Calculated properties

C7H5Br2NO2 (P-1, No. 2), +2% [010] uniaxial strain | r2SCAN+rVV10 | calculated band gap: 2.86 eV
CsAuO (Cmcm, No. 63) | N12 | calculated minimum vertical band gap: 1.909 eV
Ta4CrFe3 (I4/mmm, No. 139), I4/mmm chemical order, 42% hetero-pairs | MACE-MPA-0 (machine-learned potential) | formation enthalpy: -0.16 eV per atom
Ir3AlB (R-3m), on the lattice of Ir3InB | r2SCAN meta-GGA | average nearest-neighbour interatomic distance: 2.245 Å | mean distance d_avg of the 10 nearest atoms from the Al site: 2.834 Å
BaSnO3 (R-3m) | TPSS (remark: doubtful: it includes the strain energy of another functional's geometry) | formation enthalpy: -2.18 eV per atom
CoCuAl (Imma, No. 74) | MACE-MPA-0 (machine-learned potential) | bulk modulus B0: 153 GPa
FeCo3 (P4/mmm) | MACE-MPA-0 (machine-learned potential) | formation enthalpy: 0.03 eV per atom
C4H12Br2CuN20 (P4nc, No. 104) | DFT-LDA | directionally averaged hole effective mass (harmonic mean): 1.125 m_e | largest atomic spin magnetic moment: 0.573 Bohr magnetons
AuAg2SnBi (P3m1, No. 156) | HSE06 hybrid DFT (remark: doubtful: it includes the strain energy of another functional's geometry) | formation enthalpy: 0.18 eV per atom
Y3Tl (Pm-3m, No. 221), biaxial ε∥ = +0.75%, (111) plane | OFR2 | V/N: 28.1 A^3/atom
PbZn2O3 (Immm, No. 71) | HSEsol | bulk modulus B0: 148 GPa
Fe8GaC4 (I4/m, No. 87), keeping the Fe8GaN4 lattice | HSE06 hybrid DFT | magnetization M: 1.20 Bohr magnetons per atom
BaPbTa2O6 (P4/mmm, No. 123), biaxial ε∥ = +1%, (001) plane | WC | D(E) averaged from about 0.2 eV below to about 0.2 eV above EF: 0.348 states/eV per atom
ecandrewsite (ZnTiO3), +1% [0001] uniaxial strain | HSE06 hybrid DFT | mean strain normal to the load axis: -0.205 %
LaPd4Zn (F-43m, No. 216) | r2SCAN meta-GGA | V/N: 18.2 A^3/atom
C2Cl4N3P (Cmcm, No. 63), under an applied pressure of 1 GPa | DFT-LDA | V/N: 16.9 A^3/atom
ZrIrCuIn (F-43m, No. 216) | optPBE-vdW (remark: without LO-TO splitting) | highest-frequency Γ mode without LO–TO splitting: 176 cm^-1
In (Fm-3m, No. 225) | r2SCAN+D3(BJ) | calculated band gap: 0.00 eV [observed: In (I4/mmm): band gap = 0 eV (a metal, no gap)]
TlScF6 (R-3) | r2SCAN meta-GGA | calculated band gap: 4.74 eV
ordered Ge0.8125Si0.1875 (R3m, No. 160) | r2SCAN-L | calculated band gap: 0.54 eV
Ca2CoZn2 (Immm) | r2SCAN meta-GGA | calculated band gap: 0.00 eV
Mg2GeO4 (I4/mmm, No. 139) | DFT (PBEsol) | V/N: 10.3 A^3/atom [observed: Mg2GeO4 (Fd-3m): volume = 10.01 Å³/atom (diffraction)]
MnFeCo2Pt6 (P21/m, No. 11) | DFT (PBEsol) (remark: not the ground state) | formation enthalpy: -0.15 eV per atom
Ga2Al4N3As3 (Cm, No. 8), +2% [010] uniaxial strain | r2SCAN meta-GGA | length of lattice vector a: 18.50 Å | lattice constant b: 3.604 Å | unit-cell edge length c: 6.117 Å | theoretical density: 4.411 g/cm^3 | average nearest-neighbour interatomic distance: 2.063 Å | minimum first-shell distance around As: 2.307 Å
MoPd9Au2 (I4/mmm, No. 139) | MACE-MPA-0 (machine-learned potential) | min. optical phonon freq. at Γ (imag. as negative): 57.76 cm^-1
Ir3NiSi2 (I-42d) | MACE-MPA-0 (machine-learned potential) | polycrystalline shear modulus in the Voigt-Reuss-Hill approximation: 80.62 GPa | Young's modulus (Voigt–Reuss–Hill average): 214.4 GPa | largest normal-mode wavenumber at the simulation cell's Brillouin-zone center: 378.1 cm^-1 | E − E(P-4m2 ordering): -0.259 meV per atom | Poisson's ratio (Voigt–Reuss–Hill average): 0.330 | polycrystalline longitudinal sound velocity: 4.898 km s⁻¹
Fe2AsI (R3m), at 4.5 GPa | rev-vdW-DF2 | length of lattice vector a: 3.593 Å | unit-cell edge length c: 19.79 Å | theoretical density: 7.060 g/cm^3 | average nearest-neighbour interatomic distance: 2.369 Å | minimum first-shell distance around As: 2.308 Å | first-shell As bond distance (max.): 2.402 Å
SiCl2F3I (Cmce), at 0.5 GPa | r2SCAN+D3(BJ) | V/N: 21.7 A^3/atom
Zr3Mo5 (Im-3m, No. 229) | r2SCAN+rVV10 | formation enthalpy: 0.09 eV per atom
ordered ZrGa0.75Al0.25 (Pmm2, No. 25) | HSE06 hybrid DFT | Debye temperature (elastic): 417.0 K
NiAs-type MoN (P63/mmc), +5.4% shear strain between [11-20] and [1-100] | MGGAC | D(E) averaged from about 0.2 eV below to about 0.2 eV above EF: 0.478 states/eV per atom | avg. Fermi velocity vF: 6.770 10⁵ m/s
HfTa2Se4 (C2/m, No. 12) | PET-OMat-S (machine-learned potential) | V/N: 20.6 A^3/atom